1. ordered Ga0.25Al0.75N in #12: PBEsol on HSE06 bands + SOC μn (directional avg., T = 300 K) 539.6 cm2/V·s, 300 K electron mobility averaged within the strain plane 480.2 cm2/V·s, electron drift mobility at 300 K, perpendicular to the strain plane 658.3 cm2/V·s; vs lab value: Ga0.25Al0.75N (alloy, P63mc): electron mobility 26 cm²/(V s) (film, 5.6e+18 carriers per cm³, n-type, Si-doped)
2. TaNbFe in Imma: PBEsol volume per atom 15.2 Å³/atom
3. hafnium germanate in #141: HSE06 volume per atom 11.5 Å³/atom; vs lab value: HfGeO4 (I41/a): volume 10.34 Å³/atom (diffraction)
4. monoclinic yttrium niobate: SCAN+rVV10 volume per atom 12.2 Å³/atom; vs lab value: volume 12.36 Å³/atom (diffraction)
5. Ba2HfTiRh2P4 in #21: vdW-DF DOS within ~0.4 eV of EF 0.482 states/eV per atom
6. Ra2LaRuO6 in Fm-3m: PBEsol (remark: not the ground state; doubtful: two programs disagree under PBEsol) largest on-site spin moment 1.639 μB
7. Ag2HfCl6 in P-31m: vdW-DF2 K0 18 GPa
8. C40 TaSi2 in P6422: r2SCAN bulk resistivity at room temperature 29.9 μΩ-cm; vs lab value: resistivity 46 μΩ cm